Crystal, Space group, Case, Method, Result, expt.
Cs4CdNi3F12, R-3m, -, r²SCAN+U, volume 17 Å³/atom, volume = 16.70 Å³/atom (diffraction)
MgCdTe2, Pmc21, holes, HSE06 + SOC, Seebeck coefficient at 300 K (doping 1e+18 per cm³) 497 μV/K; Seebeck coefficient at 300 K (doping 1e+19 per cm³) 305 μV/K; Seebeck coefficient at 300 K (doping 1e+20 per cm³) 139 μV/K; Seebeck coefficient at 300 K (doping 1e+21 per cm³) 36 μV/K, -